DFT results

(10-10)-oriented ZnTi3N surface [P6_3/mmc], t_film = 14.7 Å / LDA / work function Φ 4.35 eV
Cs2TlMnCl6 [Fm-3m], neutral Mn vacancy, 40-atom cell / r²SCAN-L / N(E) within ~0.4 eV of EF 0.054 states/eV per atom / spin polarization around the Fermi energy 54.93 % / total spin magnetic moment of the cell 15 μ_B / maximum local spin moment 4.404 μ_B
chalcopyrite SnZnSb2, substitutional magnesium on the zinc site (Mg_Zn), 1 out of 10 / r²SCAN / cell parameter a 6.329 Å / c-axis lattice parameter 12.72 Å / average distance from the impurity site to the 4 nearest atoms 2.785 Å / change in cell volume per atom 0.994 %
In2Pd9La [P4/mmm], substitutional gallium on the indium site (Ga_In), 1 out of 4 / r²SCAN / N(E) within ~0.4 eV of EF 0.585 states/eV per atom
InCu2Mg [P6_3/mmc] / r²SCAN / N(E) within ~0.4 eV of EF 0.280 states/eV per atom
(10-10)-oriented CrTiAs surface [P-62m], t_film = 5.7 Å / CHGNet 0.3.0 (machine-learned potential) / specific surface energy 1.10 J m-2
MoMgF6 [P-31c], substitutional iron on the molybdenum site (Fe_Mo), 1 out of 6 / r²SCAN / cell parameter a 4.966 Å / c-axis lattice parameter 9.398 Å / average distance from the impurity site to the 6 nearest atoms 1.941 Å / change in cell volume per atom -1.032 %
PbLi2K2O4 [C2/m] / HSE12 / calculated E_gap 3.49 eV
(11-20)-oriented ZnCu2PdY4 surface [R-3m], t_film = 9.8 Å / GGA-PBEsol / work function Φ 3.33 eV
NiPtY2C [P4/mmm] / r²SCAN / cell parameter a 4.955 Å / c-axis lattice parameter 3.596 Å
SrMgAu2Ga2 [P-3m1], (10-10) surface, 15.4 Å film / GGA-PBEsol / specific surface energy 1.20 J m-2
La2TeH4 [R-3m] / HSE / calculated maximum gap around the Fermi energy 2.567 eV / calculated energy separation between the highest filled and lowest empty states 2.567 eV
CaAsSe3 [P1], substitutional antimony on the selenium site (Sb_Se) (site 4 of 6), 1 out of 18 / LDA (remark: doubtful: it includes the strain energy of another functional's geometry) / ΔE_sub 1.25 eV
ZrSeTe, free-standing 2D crystal / MS-PBEl (remark: doubtful) / ionization energy 4.81 eV
α-Ga2O3 [R-3c], substitutional gold on the gallium site (Au_Ga), doped with 6.25% gold / HSEsol / calculated maximum gap around the Fermi energy 2.378 eV / calculated energy separation between the highest filled and lowest empty states 2.378 eV / total spin magnetic moment of the cell 2 μ_B / maximum local spin moment 0.956 μ_B [observed: undoped Ga2O3 (α, corundum, R-3c): band gap 5.1 eV]
ordered Cd0.8Hg0.2S0.4Se0.6 [Cm] / Stillinger-Weber (force field) / compression modulus 57 GPa
CaCu2Ge [P63/mmc] / LDA / N(E) within ~0.2 eV of EF 0.382 states/eV per atom
PtYCa2Sr [P4/mmm] / HISS / N(E) within ~0.4 eV of EF 0.662 states/eV per atom
Ni4Co4Fe [I4/mmm] / GGA-PBEsol (remark: without LO-TO splitting) / ω_max(Γ) 285 cm-1
Th3N4 [R-3m], substitutional lanthanum on the thorium site (La_Th) (4-fold site), 1 out of 21 / r²SCAN+SOC / calculated maximum gap around the Fermi energy 1.714 eV / calculated energy separation between the highest filled and lowest empty states 0.000 eV [observed: undoped Th3N4 (R-3m): band gap 1.7 eV]
(010)-oriented In2Ca2SrGe surface [Cmcm], t_film = 11.7 Å / rev-vdW-DF2 (remark: doubtful: it includes the strain energy of another functional's geometry) / specific surface energy 0.51 J m-2
NiZr5Sb3 [P6_3/mcm], substitutional tantalum on the zirconium site (Ta_Zr) (8-fold site), 1 out of 20 / OFR2 (remark: doubtful: it includes the strain energy of another functional's geometry) / ΔE_sub 1.25 eV
(110)-oriented Co4RuZr5 surface [P4/mmm], t_film = 9.0 Å / HSEsol / net spin moment 0.29 μB/atom
alpha-cristobalite GeO2 [P41212], (101) surface, 12.3 Å film / r²SCAN / specific surface energy 0.82 J m-2